{"compound": "Mg2ZnO3", "space_group": "I4/mmm", "system": "lithium substituting for magnesium (Li_Mg), 10% Li doping, +1.6% biaxial strain in the (001) plane", "method": "PBEsol", "unit cell dimension a [Å]": 3.044, "lattice parameter c [Å]": 12.43, "mean dopant–neighbour distance over the 6 closest atoms [Å]": 2.184, "atomic volume change ΔΩ/Ω0 [%]": -0.737}
{"compound": "Ge3Si3N8", "space_group": "P-6", "method": "PBE", "unit cell dimension a [Å]": 7.891, "lattice parameter c [Å]": 3.017, "ρ [g/cm³]": 4.228, "nearest-neighbor distance averaged over all atoms [Å]": 1.776, "mean Si–neighbor distance (4 nearest neighbors) [Å]": 1.756}
{"compound": "Bi3SbTe6", "space_group": "Cm", "system": "bromine substituting for tellurium (Br_Te) (site 1 of 6), site fraction 1/18", "method": "PBE+D3(BJ)", "unit cell dimension a [Å]": 7.622, "unit-cell edge length b [Å]": 4.412, "lattice parameter c [Å]": 19.85, "mean dopant–neighbour distance over the 3 closest atoms [Å]": 3.098, "atomic volume change ΔΩ/Ω0 [%]": -0.115}
{"compound": "zinc-blende HfC", "space_group": "F-43m", "system": "Al substituting for Hf, 1 in 16", "method": "PBE", "unit cell dimension a [Å]": 5.016, "mean dopant–neighbour distance over the 4 closest atoms [Å]": 2.104, "atomic volume change ΔΩ/Ω0 [%]": -1.438}
{"compound": "CdAs2", "space_group": "I4122", "system": "Si substituting for As, 1 in 16", "method": "r²SCAN", "unit cell dimension a [Å]": 8.054, "lattice parameter c [Å]": 4.693, "mean dopant–neighbour distance over the 4 closest atoms [Å]": 2.488, "atomic volume change ΔΩ/Ω0 [%]": -0.238}
{"compound": "Cu3VSe4", "space_group": "P-43m", "system": "arsenic substituting for selenium (As_Se), x_As = 25%", "method": "r²SCAN", "unit cell dimension a [Å]": 5.592, "mean dopant–neighbour distance over the 4 closest atoms [Å]": 2.366, "atomic volume change ΔΩ/Ω0 [%]": 0.360}
{"compound": "Fe2Co3Ni3", "space_group": "P-4m2", "system": "gold substituting for cobalt (Au_Co) (next to 2 Co, 4 Fe and 6 Ni), site fraction 1/12", "method": "PBEsol", "unit cell dimension a [Å]": 3.523, "lattice parameter c [Å]": 6.966, "mean dopant–neighbour distance over the 12 closest atoms [Å]": 2.552, "atomic volume change ΔΩ/Ω0 [%]": 2.153}
{"compound": "PbCdTe2", "space_group": "R-3m", "system": "bismuth substituting for tellurium (Bi_Te), site fraction 1/14", "method": "PBEsol", "unit cell dimension a [Å]": 4.398, "lattice parameter c [Å]": 21.29, "mean dopant–neighbour distance over the 6 closest atoms [Å]": 3.100, "atomic volume change ΔΩ/Ω0 [%]": 0.033}
{"compound": "InGaZnO4", "space_group": "R3m", "system": "Ge substituting for Ga, 1 in 4", "method": "PBEsol", "unit cell dimension a [Å]": 3.332, "lattice parameter c [Å]": 25.75, "mean dopant–neighbour distance over the 5 closest atoms [Å]": 1.880, "atomic volume change ΔΩ/Ω0 [%]": 1.163}
{"compound": "In2GaAlO6", "space_group": "P-6m2", "system": "Hg substituting for In, 1 in 6", "method": "PBE", "unit cell dimension a [Å]": 3.341, "lattice parameter c [Å]": 12.19, "mean dopant–neighbour distance over the 6 closest atoms [Å]": 2.330, "atomic volume change ΔΩ/Ω0 [%]": 1.249}
{"compound": "NbWS2Se2", "space_group": "P-6m2", "system": "antimony substituting for niobium (Sb_Nb), site fraction 1/4", "method": "PBE+D3(BJ)", "unit cell dimension a [Å]": 3.240, "lattice parameter c [Å]": 12.99, "mean dopant–neighbour distance over the 6 closest atoms [Å]": 2.823, "atomic volume change ΔΩ/Ω0 [%]": 3.074}
{"compound": "W3Mo", "space_group": "R-3m", "system": "chromium substituting for molybdenum (Cr_Mo), +1% biaxial strain in the (0001) plane (cubic {111}), 12.5% Cr substitution", "method": "PBE", "unit cell dimension a [Å]": 9.084, "lattice parameter c [Å]": 2.713, "mean dopant–neighbour distance over the 8 closest atoms [Å]": 2.737, "atomic volume change ΔΩ/Ω0 [%]": -0.502}
{"compound": "Na2Cd3S4", "space_group": "P-43m", "method": "PBEsol", "unit cell dimension a [Å]": 6.052, "ρ [g/cm³]": 3.832, "nearest-neighbor distance averaged over all atoms [Å]": 2.588, "mean S–neighbor distance (5 nearest neighbors) [Å]": 2.609}
{"compound": "KLiTaNbO6", "space_group": "R3", "system": "Ba substituting for K, 1 in 4", "method": "PBEsol", "unit cell dimension a [Å]": 5.594, "lattice parameter c [Å]": 13.95, "mean dopant–neighbour distance over the 12 closest atoms [Å]": 2.799, "atomic volume change ΔΩ/Ω0 [%]": 1.379}
{"compound": "GaBNSb", "space_group": "P3m1", "method": "PBEsol", "unit cell dimension a [Å]": 3.446, "lattice parameter c [Å]": 5.833, "ρ [g/cm³]": 5.986, "nearest-neighbor distance averaged over all atoms [Å]": 1.856, "smallest interatomic separation [Å]": 1.555}
{"compound": "PtSe", "space_group": "P42/mmc", "system": "arsenic substituting for selenium (As_Se), site fraction 1/16", "method": "r²SCAN", "unit cell dimension a [Å]": 3.657, "lattice parameter c [Å]": 6.464, "mean dopant–neighbour distance over the 4 closest atoms [Å]": 2.408, "atomic volume change ΔΩ/Ω0 [%]": -0.141}
{"compound": "WMo3S8", "space_group": "Pmm2", "method": "PBE+D3(BJ)", "unit cell dimension a [Å]": 3.149, "unit-cell edge length b [Å]": 12.09, "lattice parameter c [Å]": 5.457}
{"compound": "Ga3Al2N5", "space_group": "Cm", "system": "Cd substituting for Al (site 1 of 2), 1 in 6", "method": "PBEsol", "unit cell dimension a [Å]": 10.53, "unit-cell edge length b [Å]": 3.178, "lattice parameter c [Å]": 7.775, "mean dopant–neighbour distance over the 4 closest atoms [Å]": 2.172, "atomic volume change ΔΩ/Ω0 [%]": 2.905}
{"compound": "HfZrC2", "space_group": "P4/mmm", "method": "PBEsol", "unit cell dimension a [Å]": 3.280, "lattice parameter c [Å]": 4.637, "ρ [g/cm³]": 9.777, "nearest-neighbor distance averaged over all atoms [Å]": 2.319, "smallest interatomic separation [Å]": 2.319}
{"compound": "epsilon-Au3In", "method": "LDA", "unit cell dimension a [Å]": 4.678, "unit-cell edge length b [Å]": 5.870, "lattice parameter c [Å]": 5.115, "ρ [g/cm³]": 16.69, "nearest-neighbor distance averaged over all atoms [Å]": 2.884, "smallest interatomic separation [Å]": 2.881, "experimental value": "a = 4.746, b = 5.864, c = 5.168 Å (diffraction, on the paper's own axes)"}
{"compound": "SbSI", "space_group": "Pnma", "system": "magnesium substituting for antimony (Mg_Sb), site fraction 1/8", "method": "PBE+D3(BJ)", "unit cell dimension a [Å]": 8.492, "unit-cell edge length b [Å]": 3.971, "lattice parameter c [Å]": 10.19, "mean dopant–neighbour distance over the 3 closest atoms [Å]": 2.534, "atomic volume change ΔΩ/Ω0 [%]": -0.747}
{"compound": "W3MoN4", "space_group": "P3m1", "method": "PBE", "unit cell dimension a [Å]": 2.927, "lattice parameter c [Å]": 12.82}
{"compound": "Ru3Co", "space_group": "C2/m", "method": "PBEsol", "unit cell dimension a [Å]": 8.349, "unit-cell edge length b [Å]": 5.258, "lattice parameter c [Å]": 6.160, "ρ [g/cm³]": 11.99, "nearest-neighbor distance averaged over all atoms [Å]": 2.555, "β angle of the conventional unit cell [deg]": 132.1}
{"compound": "Cu3N", "space_group": "Pm-3m", "system": "carbon substituting for nitrogen (C_N), site fraction 1/8", "method": "r²SCAN", "unit cell dimension a [Å]": 3.797, "mean dopant–neighbour distance over the 6 closest atoms [Å]": 1.890, "atomic volume change ΔΩ/Ω0 [%]": 0.073}